Simulation summary

tetragonal TiIrRhIn in I-4m2, (001) biaxial strain, ε∥ = +1%, ε⊥ = 0
functional: PET-OMAD-S (machine-learned potential)
remark: without LO-TO splitting
highest-frequency Γ mode without LO–TO splitting: 225 1/cm

SnPb3CGe3 in P3m1
functional: r2SCAN meta-GGA
remark: without LO-TO splitting
highest-frequency Γ mode without LO–TO splitting: 454 1/cm

trigonal Y2CN2O2 in P-3m1, +6.75% shear deformation between [11-20] and [1-100]
functional: DFT (PBEsol)
remark: without LO-TO splitting
highest-frequency Γ mode without LO–TO splitting: 2117 1/cm

β-PbO2 in P4_2/mnm, -1.2% isotropic strain within the (100) plane
functional: r2SCAN meta-GGA
remark: without LO-TO splitting
highest-frequency Γ mode without LO–TO splitting: 643 1/cm
experiment: unstrained PbO2 (P42/mnm): highest zone-centre phonon = 653 cm⁻¹ (Raman)

tetragonal TaPd2Al in P4/mmm, (001) biaxial strain, ε∥ = +2%, ε⊥ = 0
functional: r2SCAN meta-GGA
remark: without LO-TO splitting
highest-frequency Γ mode without LO–TO splitting: 272 1/cm

monoclinic CoTlSi in P2_1/m
functional: MACE-MPA-0 (machine-learned potential)
remark: without LO-TO splitting
highest-frequency Γ mode without LO–TO splitting: 325 1/cm

Mg2HfO4 in Fd-3m
functional: DFT (PBEsol)
remark: without LO-TO splitting
highest-frequency Γ mode without LO–TO splitting: 777 1/cm

cubic In3TaS4 in I-43m
functional: HSE06 hybrid DFT
remark: without LO-TO splitting
highest-frequency Γ mode without LO–TO splitting: 438 1/cm

tetragonal Fe3Rh4Ge in P4/mmm, at p = 8 GPa
functional: HSE06 hybrid DFT
remark: without LO-TO splitting
highest-frequency Γ mode without LO–TO splitting: 298 1/cm

W2TiSi2C5 in R3m, +2% uniaxial strain along [0001]
functional: PET-MAD-S 1.6 (machine-learned potential)
remark: without LO-TO splitting
highest-frequency Γ mode without LO–TO splitting: 757 1/cm

monoclinic BaSr2CaTe4 in P2/m, +1% isotropic strain within the (100) plane
functional: r2SCAN meta-GGA
remark: without LO-TO splitting
highest-frequency Γ mode without LO–TO splitting: 164 1/cm

tetragonal Hg2GeTe4 in I-42m
functional: MACE-MPA-0 (machine-learned potential)
remark: without LO-TO splitting
highest-frequency Γ mode without LO–TO splitting: 192 1/cm

rhombohedral AlB3N3As in R3m
functional: GFN1-xTB (tight binding)
remark: without LO-TO splitting
highest-frequency Γ mode without LO–TO splitting: 1068 1/cm

2-MnP4, +1% isotropic strain within the (010) plane
functional: DFT (PBEsol)
remark: without LO-TO splitting
highest-frequency Γ mode without LO–TO splitting: 526 1/cm

CaAlGa3O7 in P1, +2% uniaxial strain along [010]
functional: HSE06 hybrid DFT
remark: without LO-TO splitting
highest-frequency Γ mode without LO–TO splitting: 878 1/cm

Sr2Se3 in I41md, at 1 GPa
functional: HSE06 hybrid DFT
remark: without LO-TO splitting
highest-frequency Γ mode without LO–TO splitting: 275 1/cm

tetragonal BaEu4Na in P4/mmm
functional: PET-OMat-S (machine-learned potential)
remark: without LO-TO splitting
highest-frequency Γ mode without LO–TO splitting: 127 1/cm

CdHg2Zn2Se5 in R3m, +2.4% biaxial strain in the (0001) plane
functional: DFT (PBEsol)
remark: without LO-TO splitting
highest-frequency Γ mode without LO–TO splitting: 217 1/cm

tetragonal RuCoNiAl3 in P4mm, -2% isotropic strain within the (110) plane
functional: MACE-MPA-0 (machine-learned potential)
remark: without LO-TO splitting
highest-frequency Γ mode without LO–TO splitting: 378 1/cm

trigonal InAl3Sb4 in P3m1
functional: DFT (PBEsol)
remark: without LO-TO splitting
highest-frequency Γ mode without LO–TO splitting: 319 1/cm

In5GaN2Bi4 in C2
functional: PET-OMat-S (machine-learned potential)
remark: without LO-TO splitting
highest-frequency Γ mode without LO–TO splitting: 489 1/cm

MgPtCuGa in F-43m
functional: PBEsol+SOC
remark: without LO-TO splitting
highest-frequency Γ mode without LO–TO splitting: 299 1/cm

ScInSe2 in P63/mmc
functional: DFT (PBEsol)
remark: without LO-TO splitting
highest-frequency Γ mode without LO–TO splitting: 291 1/cm

triclinic Ga4Se3S5 in P1, +2.4% isotropic strain within the (001) plane
functional: r2SCAN meta-GGA
remark: without LO-TO splitting
highest-frequency Γ mode without LO–TO splitting: 401 1/cm